Calculated properties

ferrous dithionate (FeS<sub>2</sub>O<sub>6</sub>) (P-1) / r²SCAN+U / mean on site force constant (Fe) 152 N/m / mean on site force constant (S) 948 N/m / mean on site force constant (O) 349 N/m
β-cadmium monouranate, temperature: 300 K / DFT (r2SCAN) / lattice thermal conductivity within one 100 nm grain (a) 5.9 W/(m K) / lattice thermal conductivity within one 100 nm grain (b) 4.2 W/(m K) / lattice thermal conductivity within one 100 nm grain (c) 9.2 W/(m K)
SrCuAs (P6<sub>3</sub>/mmc), temperature: 600 K / DFT (r2SCAN) / frequency below which heat is carried (50%) 65 cm-1 / frequency below which heat is carried (90%) 124 cm-1
Ag2CuPtO4 (P2/m) / DFT (r2SCAN) / vibrational free energy (50 K) 57 meV/atom / vibrational free energy (100 K) 54 meV/atom / vibrational free energy (200 K) 38 meV/atom / vibrational free energy (298 K) 15 meV/atom / vibrational free energy (600 K) -94 meV/atom / vibrational free energy (1000 K) -295 meV/atom
Ca<sub>2</sub>MgMnSe<sub>4</sub> (P2/m), temperature: 600 K / DFT (r2SCAN) / median free path (heat carriers) 6.5 nm / median speed (heat carriers) 2.4 km/s / median lifetime (heat carriers) 2.5 ps
SrAg<sub>2</sub>SnSe<sub>2</sub>S<sub>2</sub> (C2), temperature: 300 K / r²SCAN+rVV10 / lattice thermal conductivity within one 100 nm grain (a) 0.46 W/(m K) / lattice thermal conductivity within one 100 nm grain (b) 0.43 W/(m K) / lattice thermal conductivity within one 100 nm grain (c) 0.62 W/(m K)
Cs2Ba2US6 (C2/m), at 300 K / r²SCAN+rVV10 / lattice thermal conductivity within one 100 nm grain (a) 1.1 W/(m K) / lattice thermal conductivity within one 100 nm grain (b) 1.1 W/(m K) / lattice thermal conductivity within one 100 nm grain (c) 0.79 W/(m K)
arsenopyrite-type rhodium diphosphide, temperature: 300 K / DFT (r2SCAN) / frequency below which heat is carried in 100 nm grains (50%) 132 cm-1 / frequency below which heat is carried in 100 nm grains (90%) 233 cm-1
lutetium hafnate (Lu<sub>2</sub>Hf<sub>2</sub>O<sub>7</sub>) (C2/m) / DFT (r2SCAN) / vibrational free energy (50 K) 61 meV/atom / vibrational free energy (100 K) 58 meV/atom / vibrational free energy (200 K) 46 meV/atom / vibrational free energy (298 K) 26 meV/atom / vibrational free energy (600 K) -74 meV/atom / vibrational free energy (1000 K) -261 meV/atom
Cr<sub>4</sub>SnSe<sub>8</sub> (F-43m), temperature: 600 K / DFT (r2SCAN) / frequency below which heat is carried in 100 nm grains (50%) 46 cm-1 / frequency below which heat is carried in 100 nm grains (90%) 94 cm-1
ZnMnGa<sub>4</sub>Se<sub>8</sub> (C2) / r²SCAN+rVV10 (remark: without LO-TO splitting) / highest zone-center phonon frequency 265 cm⁻¹
BaNi(PO<sub>4</sub>)<sub>2</sub> (P-3), temperature: 600 K / r²SCAN+U / lattice thermal conductivity within one 100 nm grain (a) 2.8 W/(m K) / lattice thermal conductivity within one 100 nm grain (b) 2.8 W/(m K) / lattice thermal conductivity within one 100 nm grain (c) 1.1 W/(m K)
BaSrMgAsP (Cmc21) / r²SCAN+rVV10 and r²SCAN / elastic constant (C11) 94.6 GPa / elastic constant (C12) 30.6 GPa / elastic constant (C13) 26.1 GPa / elastic constant (C22) 77.1 GPa / elastic constant (C23) 29.5 GPa / elastic constant (C33) 58.7 GPa
Ba<sub>3</sub>Al<sub>2</sub>P<sub>4</sub> (C2/c) / HSE06+SOC / undoped Seebeck coefficient with scattering by density of states (900 K) 258 μV/K
BaSrAuAs (F-43m), temperature: 300 K / r²SCAN+rVV10 / cubic forces at classical thermal displacements percent of harmonic 23 / four phonon percent of heat carrying phonons scattering 12 / tunnelling percent of conductivity 12
strontium tantalum oxynitride (SrTaO<sub>2</sub>N) (Cc) / DFT (r2SCAN) (remark: signs depend on the cell's orientation) / second-harmonic coefficient (d33) -14.1 pm/V / second-harmonic coefficient (d31) -9.64 pm/V / second-harmonic coefficient (d13) 8.61 pm/V / second-harmonic coefficient (d32) -5.51 pm/V / second-harmonic coefficient (d11) 5.24 pm/V / second-harmonic coefficient (d12) 2.81 pm/V
alpha-beryllium dibromide / r²SCAN and r²SCAN+rVV10 / electronic permittivity 3.00 / ionic permittivity 1.03 / refractive index 1.73 / birefringence 0.104 / reflectance below the gap 0.072 / electronic polarisability 7.50 Å³ per formula unit
ScAlSe3 (Pnma), at 300 K / r²SCAN+rVV10 / lattice thermal conductivity 7.5 W/(m K) / isotopically pure lattice thermal conductivity 7.7 W/(m K) / lattice thermal conductivity in 100 nm grains 4.1 W/(m K) / lattice thermal diffusivity 5.1 mm²/s / isochoric heat capacity 1.48 MJ/(m³ K) / heat capacity weighted anharmonic linewidth percent of frequency 0.97
TlSbO<sub>2</sub> (C2/c) / r²SCAN+rVV10 / highest phonon frequency 633 cm-1 / highest longitudinal phonon frequency at gamma 632 cm-1 / mean phonon frequency 249 cm-1 / Debye temperature of the mean phonon frequency 477 K / widest phonon gap 20 cm-1 / zero point energy 46.2 meV/atom
InGaTeSe (P3m1) / r²SCAN+rVV10 and r²SCAN / mean longitudinal polar phonon 24 meV
In<sub>7</sub>GeIrO<sub>8</sub> (F-43m), holes in the valence band / r²SCAN+SOC (remark: The undoped crystal's own electrons and holes change the coefficient by 10 μV/K or more up to 10¹⁸ per cm³ at 600 K and up to 10²⁰ at 900 K, and the second set's often at heavier doping and lower temperature too. Those values, of which some even have their sign reversed, hang on the gap, and on giving electrons and holes the same relaxation time. r2SCAN usually makes a gap too narrow. HSE06 gives these bands a gap of 1.29 eV; The holes are so heavy that they may hop rather than move in bands, which the calculation assumes) / Seebeck coefficient at 900 K (doping 1e+18 per cm³) -338 μV/K / Seebeck coefficient at 900 K (doping 1e+19 per cm³) -39 μV/K / Seebeck coefficient at 900 K (doping 1e+20 per cm³) 406 μV/K / Seebeck coefficient at 900 K (doping 1e+21 per cm³) 220 μV/K
calcium sulphate (CaSO<sub>4</sub>) (P6<sub>4</sub>22) / DFT (r2SCAN) / calculated band gap 6.5 eV
kesterite CZGSe, temperature: 300 K / DFT (r2SCAN) / lattice thermal conductivity within one 100 nm grain (a) 2.8 W/(m K) / lattice thermal conductivity within one 100 nm grain (b) 2.8 W/(m K) / lattice thermal conductivity within one 100 nm grain (c) 2.6 W/(m K)
MoCr<sub>2</sub>Si<sub>6</sub> (C222) / r²SCAN+SOC (remark: The undoped crystal's own electrons and holes change the coefficient by 10 μV/K or more up to 10¹⁹ per cm³ at 600 K and up to 10²⁰ at 900 K, and the second set's often at heavier doping and lower temperature too. Those values hang on the gap, and on giving electrons and holes the same relaxation time. HSE06 gives these bands a gap of 1.10 eV) / undoped carriers of each sign (300 K) 1.1e+16 per cm³ / undoped carriers of each sign (600 K) 2.6e+18 per cm³ / undoped carriers of each sign (900 K) 2.7e+19 per cm³
TiSe<sub>5</sub> (Cmcm) / r²SCAN+rVV10 / highest mode slope 3.1 cm-1/GPa / highest mode Gruneisen parameter 0.23 / least Gruneisen parameter of modes from 50 cm-1 -0.04 / bulk modulus 26 GPa
Ba<sub>6</sub>PtRu<sub>2</sub>O<sub>12</sub>Cl<sub>2</sub> (P-3m1) / DFT (r2SCAN) / volume 19 Å³ per atom [measured: volume = 19.04 Å³/atom (diffraction)]
double perovskite Sr<sub>2</sub>InTaO<sub>6</sub>, conduction-band electrons / r²SCAN+SOC / Seebeck coefficient at 600 K (doping 1e+18 per cm³) -648 μV/K / Seebeck coefficient at 600 K (doping 1e+19 per cm³) -450 μV/K / Seebeck coefficient at 600 K (doping 1e+20 per cm³) -261 μV/K / Seebeck coefficient at 600 K (doping 1e+21 per cm³) -106 μV/K
Sr<sub>2</sub>CaBN<sub>3</sub> (P4/mmm) / DFT (r2SCAN) / mean longitudinal polar phonon 40 meV
MnGa2TeO8 (Cmmm), at 300 K / r²SCAN+U / lattice thermal conductivity 24 W/(m K) / isotopically pure lattice thermal conductivity 24 W/(m K) / lattice thermal conductivity in 100 nm grains 13 W/(m K) / lattice thermal diffusivity 8.2 mm²/s / isochoric heat capacity 2.89 MJ/(m³ K) / heat capacity weighted anharmonic linewidth percent of frequency 0.89
Cd<sub>2</sub>P<sub>3</sub>I (C2/c) / HSE06+SOC / undoped conductivity over relaxation time (900 K) 0.00012 ×10¹⁸ per Ω m s
Ba<sub>2</sub>Mn<sub>3</sub>As<sub>2</sub>O<sub>2</sub> (I4/mmm) / DFT (r2SCAN) (remark: without LO-TO splitting) / highest zone-center phonon frequency 397 cm⁻¹
SrInAlF<sub>6</sub> (P312) / DFT (r2SCAN) (remark: has imaginary modes) / electronic permittivity 2.32 / refractive index 1.52 / birefringence 0.018 / reflectance below the gap 0.043 / electronic polarisability 11.6 Å³ per formula unit / highest polar longitudinal frequency 631 cm-1